Simulation summary

HSE predicts that V2MoS6 (P-1) has a magnetic moment of 0.2 Bohr magnetons per atom.
In the lab, BaV3O8 (P21/m) shows a = 7.432, b = 5.549, c = 8.2 Å (monoclinic, powder XRD, on the paper's own axes). GGA-PBEsol gives BaV3O8 (P21/m) an a of 7.390 Å, a unit-cell edge length b of 5.497 Å, a c lattice constant of 8.187 Å, a crystal density of 4.381 g/cm³, a mean NN distance of 1.763 Å and a lattice angle β of the conventional cell of 107.6 degrees.
Experiment gives unstrained La3NbO7 (phase not stated) a band gap of 3.9 eV (powder). HISS predicts that weberite-type La$_3$NbO$_7$ (#62) (+2.4% (100) biaxial strain) has a calculated band gap of 5.2 eV.
HSE predicts that Ge2 O3 (#148) (remark: doubtful: it includes the strain energy of another functional's geometry) has an enthalpy of formation of -1.5 eV atom⁻¹.
r²SCAN predicts that C1 Si2 Ti2 V2 (#8) (under an applied pressure of 6 GPa) has an a of 9.900 Å, a unit-cell edge length b of 2.958 Å, a c lattice constant of 7.190 Å, a crystal density of 4.930 g/cm³, a mean NN distance of 2.150 Å and a minimum distance from Si to its nearest neighbors of 2.423 Å.
HSE predicts that Al2 In2 P3 Sb1 (#8) has a calculated band gap of 1.1 eV.
HSE gives Ni1 Pd2 Ta1 (#139) a calculated band gap of 0.0 eV.
HSE gives Co4 Fe1 Pt6 Zn1 (#25) (remark: doubtful: the cell isn't fully relaxed) a calculated band gap of 0.0 eV.
r2SCAN+rVV10 gives Mo1 S2 Se2 Sn1 (#164) an enthalpy of formation of -0.5 eV atom⁻¹.
SevenNet-0 (machine-learned potential) gives Cu2 Se4 Zn1 Zr1 (#121) a V/N of 24 Å^3/atom.
PET-OMat-S (machine-learned potential) predicts that Ag1 Bi1 Co1 In1 (#31) has a polycrystalline shear modulus in the Voigt-Reuss-Hill approximation of 23.15 GPa, a Young's modulus (Voigt–Reuss–Hill average) of 62.11 GPa, a Poisson's ratio (Voigt–Reuss–Hill average) of 0.341, a speed of sound (longitudinal, polycrystalline) of 3.159 km s⁻¹, a shear sound speed (polycrystalline) of 1.550 km s⁻¹ and a Θ$_D$ (elastic) of 187.4 K.
TM predicts that Cl4 Sb4 Se3 Te1 (#156) (remark: doubtful: it includes the strain energy of another functional's geometry) has an enthalpy of formation of -0.6 eV atom⁻¹.
r²SCAN predicts that Lu2 Se1 Si1 (#166) has a Θ$_D$ (elastic) of 284.3 K.
DFT-LDA predicts that C$_{18}$H$_{12}$N$_4$ (#2) (under an applied pressure of 1.5 GPa) has a calculated band gap of 1.4 eV.
GGA-PBEsol predicts that elpasolite Cs$_2$KGaF$_6$ (+1% [001] uniaxial strain) has an elastic strain energy of 0.183 meV/atom and a tension-positive uniaxial stress of 0.607 GPa.
GGA-PBEsol gives Cr1 Fe1 Ru2 Ta2 (#12) (+1.5% [100] uniaxial strain) a calculated band gap of 0.0 eV.
r²SCAN gives NbVNi8 (Pmmm) a V/N of 11 Å^3/atom.
As measured, C4H5ClN2O4 (P21/c) at ambient pressure has a volume of 10.63 Å³/atom (294 K, diffraction). r2SCAN+D3(BJ) predicts that C$_4$H$_5$ClN$_2$O$_4$ (#14) (under an applied pressure of 4.5 GPa) has a V/N of 9 Å^3/atom.
MACE-MPA-0 (machine-learned potential) gives VCu7 (Fm-3m) a min. optical phonon freq. at Γ (imag. as negative) of 86.72 cm⁻¹.
MACE-MPA-0 (machine-learned potential) gives Ga1 In1 Li1 Na1 S4 (#82) a V/N of 24 Å^3/atom.
In the lab, unstrained PtCoO2 (delafossite 3R, R-3m) shows a band gap of 0 eV (metallic, no gap). HISS predicts that PtCoO$_2$ delafossite (+1.12% [1-100]/[0001] shear strain) has a calculated band gap of 0.0 eV.
PET-MAD-S 1.6+D3(BJ) (machine-learned potential) predicts that Hg3Be5S7Se (P3m1) (+1.6% biaxial strain in the (10-10) plane) has a V/N of 19 Å^3/atom.
r2SCAN50 gives InGaAl8As4P6 (Pm) (+1.5% biaxial strain in the (001) plane, other dimensions held) a calculated band gap of 4.3 eV.
r²SCAN gives Au1 P2 Zr1 (#129) (keeping the CuZrP$_2$ lattice) a mean NN distance of 2.596 Å and an average distance from the Au site to its 8 nearest neighbors of 2.601 Å.
vdW-DF2 predicts that Mo2 Se3 Te5 V2 (#8) (under an applied pressure of 8 GPa) has a DOS within ~0.4 eV of E$_F$ of 0.607 states/eV per atom.
r²SCAN gives Hf1 Mg1 N2 (#156) a V/N of 12 Å^3/atom.
r²SCAN gives ordered ScSi$_{0.25}$Ge$_{0.75}$ (#2) (P-1 ordered phase, 25% dissimilar pairs) a DOS within ~0.4 eV of E$_F$ of 0.479 states/eV per atom and a ΔE vs. Cm order of -1.836 meV/atom.
MS-B86bl gives Pd2 Pt1 Tl1 (#123) a DOS within ~0.2 eV of E$_F$ of 0.884 states/eV per atom and a mean Fermi velocity ⟨v$_F$⟩ of 3.274 10⁵ m/s.
r²SCAN predicts that Ba1 N1 Pt1 (#131) has a stiffness matrix element C33 of 128.1 GPa, a stiffness matrix element C44 of 33.20 GPa, a Poisson's ratio (Voigt–Reuss–Hill average) of 0.311, a speed of sound (longitudinal, polycrystalline) of 4.179 km s⁻¹, a shear sound speed (polycrystalline) of 2.188 km s⁻¹ and a Θ$_D$ (elastic) of 264.3 K.
GGA-PBEsol predicts that B2 Zr3 (#127) has an enthalpy of formation of -0.5 eV atom⁻¹.
r²SCAN gives Ni1 Pd1 V6 (#200) a crystal density of 7.447 g/cm³, a mean NN distance of 2.392 Å, an a of 4.717 Å and an average distance from the Ni site to its 12 nearest neighbors of 2.626 Å.
In the lab, S (Fddd) shows a band gap of 2.5 eV. DFT-LDA gives S (P21/c) a calculated band gap of 2.2 eV.